First-principles data

When a Ge-for-As substitution (Ge_As) in Sr₂Ru₂As₂N (C2/m) (1 in every 8 substituted) is calculated with DFT (PBEsol), the electronic density of states near the Fermi level (within about 0.4 eV) is 0.487 states/eV per atom. We ran DFT (r2SCAN) on the (100) facet of TiVC (I4̄m2) (slab thickness = 4.1 Å) and found that its E_vac − E_CBM is 3.6 eV. When a neutral Zn vacancy (site 1 of 3) in Sr5Zn6 (Cmmm) (33-atom cell, Sr-rich) is calculated with hybrid DFT (HSE06) (remark: doubtful: it includes the strain energy of another functional's geometry), the defect formation enthalpy ΔH_f is 0.3 eV. When the (112̄0) facet of ZnAlAsSe (R3m) (slab thickness = 8.0 Å) is calculated with hybrid DFT (HSE06), the mean nearest-neighbor separation is 2.410 Å, the separation of the film's two opposite outermost atomic planes is 6.554 Å and the min. internuclear distance is 2.374 Å. When a Pt-for-Zr substitution (Pt_Zr) in rock-salt zirconium mononitride (1 in every 27 substituted) is calculated with PET-MAD-S 1.6 (machine-learned potential), the substitutional energy is 5.6 eV. We ran DFT (LDA) on a Ga-for-S substitution (Ga_S) (site 2 of 3) in hafnium trisulphide (HfS₃) (P2₁/m) (1 in every 24 substituted) and found that its calculated largest energy gap near the Fermi level is 0.557 eV and its calculated highest occupied to lowest unoccupied eigenvalue gap is 0.000 eV. When undoped HfS3 (P21/m) is measured, the band gap is 1.95 eV. We ran DFT (r2SCAN) on NbTi₅Si₆ (Immm) and found that its electronic density of states near the Fermi level (within about 0.4 eV) is 0.547 states/eV per atom. We ran DFT (r2SCAN) on the (110) surface of Cu7Al3 (C2/m) (14.3 Å film) (remark: doubtful: it includes the strain energy of another functional's geometry) and found that its surface energy is 1.7 J/m². When a 2D sheet of Hf₃TiS₅Se₃ (Cm) (1-layer slab) is calculated with PET-MAD-S 1.6+D3(BJ) (machine-learned potential) (remark: doubtful), the formation energy from the elements is -1.6 eV per atom. We ran DFT (r2SCAN) on a neutral Cu-on-Al antisite in ScCu9Al2 (C2/m) (36-atom cell) and found that its electronic density of states near the Fermi level (within about 0.4 eV) is 0.446 states/eV per atom. When the (10-11) surface of NiSn (P6/mmm) (11.4 Å film) is calculated with hybrid DFT (HSE06), the electronic density of states near the Fermi level (within about 0.2 eV) is 0.398 states/eV per atom. When the (100) facet of NbAu (Cmme) (slab thickness = 7.2 Å) is calculated with hybrid DFT (HSE06), the electronic density of states near the Fermi level (within about 0.2 eV) is 0.500 states/eV per atom. When a neutral vacancy on the Sb sublattice (V_Sb) (site 2 of 2) in La₈Sb₅Te (I4̄) (28-site supercell, all Δμ = 0 relative to the elemental phases) is calculated with PET-OMAD-S (machine-learned potential), the defect formation enthalpy ΔH_f is 2.8 eV. When the (001) surface of HfNbSn (I4/mmm) (22.7 Å film) is calculated with r2SCAN+rVV10, the work function Φ is 3.8 eV. When the (110) facet of SrCaAg₂ (P4/mmm) (slab thickness = 8.0 Å) is calculated with hybrid DFT (HSE06) (remark: doubtful), the electronic density of states near the Fermi level (within about 0.2 eV) is 0.695 states/eV per atom. When a 2D sheet of HfZrS₄ (C2/m) (1-layer slab) is calculated with r2SCAN+rVV10, the E_vac − E_CBM is 5.2 eV. When ThOHCl (R3̄m) is calculated with HSE06+D3(BJ), the calculated band gap E_g is 5.3 eV. We ran hybrid DFT (HSE06) on In₂GaSb₃ (P3m1) and found that its calculated highest occupied to lowest unoccupied eigenvalue gap is 0.061 eV. When a (001) film of HfSnO4 (about 10 Å thick (on the ordered crystal's own axes), with S for the outermost O) is calculated with HSEsol, the calculated minimum direct band gap is 1.928 eV. We ran hybrid DFT (HSE06) on the (101) facet of Mg₂Sc₂Ir₄B (I4/mmm) (slab thickness = 18.7 Å) and found that its calculated band gap E_g is 0.0 eV. We ran r2SCAN+rVV10 on a neutral Sb vacancy (next to 1 Al and 3 In) in InAl2As2Sb (P3m1) (48-atom cell) and found that its calculated highest occupied to lowest unoccupied eigenvalue gap is 0.000 eV. When a neutral vacancy on the Ta sublattice (V_Ta) (8-fold site) in Ta₈Cr (I4/mmm) (supercell size: 27 atoms) is calculated with DFT (r2SCAN), the average nearest-neighbor outward relaxation at the defect site is -0.114 Å and the max. displacement of host atoms is 0.124 Å. When a Sn-for-Si substitution (Sn_Si) in LaMn₂BSi₂ (P4/mmm) (1 in every 8 substituted) is calculated with DFT (LDA) (remark: doubtful: it includes the strain energy of another functional's geometry), the substitutional energy is 1.1 eV. We ran hybrid DFT (HSE06) on YSc₃CNS₂ (C2/m) and found that its formation energy from the elements is -1.8 eV per atom. We ran TM on Zr substituting for Nb (site 3 of 5) in Nb2AsP (C2) (1 in 16) (remark: doubtful: it includes the strain energy of another functional's geometry) and found that its substitutional energy is -0.2 eV. We ran DFT (PBEsol) on the (110) surface of Sc4RhGa3 (P4/mmm) (9.3 Å film) and found that its work function Φ is 3.9 eV. We ran DFT (LDA) on a Sn-for-Al substitution (Sn_Al) (site 4 of 5) in InAl₅P₃As₃ (P3m1) (6.67% Sn substitution) and found that its electronic density of states near the Fermi level (within about 0.4 eV) is 0.270 states/eV per atom. When PdNiAu₂Sn₆ (P2₁/c) is calculated with N12, the electronic density of states near the Fermi level (within about 0.4 eV) is 0.425 states/eV per atom. We ran r2SCAN+D3(BJ)-ATM on a Pd-for-In substitution (Pd_In) in 3R-silver indium oxide (1 in every 7 substituted) and found that its net spin magnetisation per cell is 0.926 μB and its maximum local spin moment is 0.581 μB. We ran DFT (PBEsol) on the (100) surface of Zr2Co2Sn (P4/mbm) (3.5 Å film) and found that its work function Φ is 3.5 eV. When Ca₄Bi₂O (I4/mmm) is calculated with hybrid DFT (HSE06), the calculated largest energy gap near the Fermi level is 1.446 eV and the calculated highest occupied to lowest unoccupied eigenvalue gap is 1.446 eV. When the (010) facet of Ti₃VC₂N₂ (C2/m) (slab thickness = 4.5 Å) is calculated with mBEEF, the work function Φ is 3.9 eV.